Calculated properties

compound; symmetry; case; functional; remark; highest phonon wavenumber at q = 0 (without LO–TO splitting) [cm-1]; observed
VIr2Zn; P4/mmm; +2% biaxial strain in the (001) plane; r2SCAN; without LO-TO splitting; 293; -
KAu2; Imma; -; HSE06; without LO-TO splitting; 138; -
cubic spinel CdIn2O4; -; (111) in-plane biaxial strain of +2.4%; HSE06; without LO-TO splitting; 588; -
La3In2Ga; P-3m1; +1.5% uniaxial strain along [11-20]; HSE06; without LO-TO splitting; 147; -
CdMn2ZrO6; R3; -; r2SCAN; without LO-TO splitting; 618; -
tetragonal Cu2CrS4; I-42m, tetragonal; at p = 8 GPa; rVV10; without LO-TO splitting; 472; -
Au5Li; P4/mmm; -; r2SCAN; without LO-TO splitting; 369; -
orthorhombic N3Cl; Cmc21, orthorhombic; at p = 4 GPa; PET-OMAD-S+D3(BJ) (machine-learned potential); without LO-TO splitting; 2208; -
C54 TiGe2; Fddd, orthorhombic; (001) in-plane biaxial strain of +0.5%; PET-MAD-S 1.6 (machine-learned potential); without LO-TO splitting; 309; -
CdZn3S3Te; P3m1; at 2 GPa; r2SCAN; without LO-TO splitting; 345; -
chalcopyrite CuInSe2; I-42d, tetragonal; at p = 4 GPa; r2SCAN; without LO-TO splitting; 232; CuInSe2 (I-42d) at ambient pressure: highest zone-centre phonon = 212 cm⁻¹ (unpolarised far-infrared reflectivity)
tetragonal ordered Hf0.5Ti0.5Au; P4mm, tetragonal; at p = 7.5 GPa; PBEsol; without LO-TO splitting; 272; -